[DD-r2SCANH] chalcostibite copper antimony disulfide in Pnma, under uniaxial strain of +3% in the [100] direction: calculated smallest direct gap = 1.465 eV; vs measured: unstrained CuSbS2 (orthorhombic chalcostibite, Pnma): smallest direct gap = 1.41 eV (powder, UV-VIS-NIR diffuse reflectance)
[r²SCAN] In₄BAs₃Sb₂ in Cm: formation energy = -0.14 eV per atom
[GGA-PBEsol] MnRu2Sb in R-3m: density of states within about 0.4 eV of the Fermi level = 0.565 states/eV per atom, highest zone-centre vibration of the computed cell = 231.8 cm⁻¹, largest spin moment on one atom = 3.554 μB; vs measured: MnRu2Sb (Fm-3m): ordered moment = 4.4 μB (for Mn, neutron diffraction)
[PET-MAD-S 1.6 (machine-learned potential)] AlGa₇ in Fm3̄m: bulk modulus = 53 GPa
[vdW-DF2] GaInAl₂NSb₃ in Amm2 (remark: doubtful: the gap is so narrow that the bands may be crossed or inverted): calculated band gap = 0.04 eV
[DFT-LDA] Hg₂Pb₂S₃Se in R3̄m: formation energy = -0.36 eV per atom
[Hartree-Fock] LaCaPTe in R3m: calculated smallest direct gap = 7.565 eV
[DFT-LDA] tungsten dichloride dioxide (WO₂Cl₂) in Pmc2₁ (remark: without LO-TO splitting): highest zone-center phonon = 1008 cm⁻¹
[GGA-PBEsol] Nb₆TiHf in Cmmm: density of states within about 0.2 eV of the Fermi level = 1.623 states/eV per atom
[GGA-PBEsol] Ta5W in P-3m1, at 8 GPa: density of states within about 0.2 eV of the Fermi level = 1.062 states/eV per atom
[r²SCAN] InGa6Sb7 in R3m (remark: without LO-TO splitting): highest zone-center phonon = 225 cm⁻¹
[r²SCAN] LuS2 in C2/m: mean distance from the S site to its first shell of neighbours = 2.580 Å